ThIr (Cmcm); r2SCAN; transverse acoustic velocity v_T in polycrystalline form: 1.220 km/s; elastic Debye temperature θ_D: 144.2 K; vs expt.: Debye temperature 176.6 K (orthorhombic, calorimetric, relaxation calorimetry)